First-principles data

* AsGaAl2N4 in Pm: MACE-MPA-0 (machine-learned potential) mean atomic volume 12.2 Å3/atom
* trigonal NbTiN2 in P3m1: PET-OMat-S (machine-learned potential) mean atomic volume 12.8 Å3/atom
* Ga5AsSb4 in I-4m2, -1% biaxial strain in the (110) plane: MACE-MPA-0 (machine-learned potential) mean atomic volume 28.3 Å3/atom
* SnO2 in Fd-3m: revPBE mean atomic volume 29.7 Å3/atom [experiment: SnO2 (P42/mnm): volume 11.92 Å³/atom (diffraction)]
* K2AgSbCl6 in Fm-3m: PBE mean atomic volume 30.6 Å3/atom
* rhombohedral CuScPCl in R3m: PBE+D3(BJ) mean atomic volume 21.1 Å3/atom
* zinc-blende CdSe in F-43m, +0.5% strain applied along the [110] axis: bond-order (force field) mean atomic volume 27.6 Å3/atom [experiment: unstrained CdSe (P63mc): volume 28.05 Å³/atom (diffraction)]
* Ta6AlSiC4 in P-6m2: PET-OMat-S (machine-learned potential) mean atomic volume 13.2 Å3/atom